MoTe₄W (P2₁/m, No. 11), uniaxial strain ∥ [100]: +3%; PBEsol; N(E) within ~0.4 eV of EF 0.371 states/eV per atom
AsGa₂InSb₂ (P3m1, No. 156); PBEsol; a-axis length 4.316 angstrom; unit cell dimension c 10.62 angstrom; crystallographic density Dx 5.551 g cm⁻³; mean nearest-neighbour (NN) spacing 2.618 angstrom; smallest first-neighbour distance of arsenic 2.587 angstrom; maximum distance from As to its first-shell neighbors 2.624 angstrom
MoSe₄Te₄W₃ (Pmm2, No. 25), uniaxial ε_[001] = -3%, ε⊥ = 0; PBE+D3(BJ); electron band mass 0.52 mₑ
CdCl2-type cobalt(II) chloride; r2SCAN+rVV10; V/N 20.5 A^3/atom; vs expt.: volume 21.09 Å³/atom (diffraction)